Calculated properties

| Compound | Symmetry | System | measured | Method | Remark | Result |
|---|---|---|---|---|---|---|
| ScPt5Zn4 | P4/mmm | (101) facet, 11.4 Å film | - | HSE06 hybrid DFT | - | calculated energy band gap 0.00 eV |
| MoO3-II | - | substitutional Sn on the Mo site, 1 in 8 | undoped MoO3 (Pnma): band gap 2.8 eV (powder, diffuse reflectance) | r2SCAN meta-GGA | - | calculated largest spacing between adjacent energy levels near the Fermi level 0.888 eV; calculated E_gap (HOMO-LUMO) 0.888 eV |
| InGaZnO4 | R3m | substitutional Be on the Zn site, 1 in 7 | - | r2SCAN meta-GGA | - | substitution energy -1.84 eV |
| MnV2O4 | I4_1/amd | substitutional In on the Mn site, 1 in 4 | - | r2SCAN meta-GGA | not the ground state | lattice parameter a 6.084 Å; c-axis lattice parameter 8.422 Å; mean dopant–neighbour distance over the 4 closest atoms 2.070 Å; ΔV_atom/V_atom 1.917 % |
| NbAsSe5 | - | sheet | - | HSE12s | doubtful: the k-mesh, or the interpolation on it, may be too coarse | work function Φ 4.92 eV |
| Y3Sc7 | C2/m | (010) facet, 7.0 Å film | - | HISS | - | work function Φ 2.70 eV |
| RbCaF3 | P4/mbm | Sr substituting for Rb, 1 in 6 | - | r2SCAN meta-GGA | - | lattice parameter a 6.253 Å; c-axis lattice parameter 4.476 Å; mean dopant–neighbour distance over the 12 closest atoms 2.938 Å; ΔV_atom/V_atom -0.081 % |
| Cu2InAlS4 | I-42m | substitutional Zn on the Cu site, 1 in 8 | - | WC | doubtful: it includes the strain energy of another functional's geometry | substitution energy 0.35 eV |
| In5NAs4 | I-4 | neutral interstitial H, 30-atom cell | - | BEEF-vdW | - | calculated E_gap (HOMO-LUMO) 0.000 eV |
| V4Cr | R-3m | (10-11) facet, 13.8 Å film | - | r2SCAN meta-GGA | - | nearest-neighbor distance averaged over all atoms 2.430 Å; separation of the film's two opposite outermost atomic planes 12.66 Å; shortest interatomic distance 2.253 Å |
| RuIr2Co2 | R-3m | (0001) facet, 10.5 Å film | - | r2SCAN meta-GGA | - | E_surf 1.78 J/m² |
| Na2Li2SrP2 | R-3m | - | - | SCAN+rVV10 | - | effective mass of electrons 0.42 m₀ |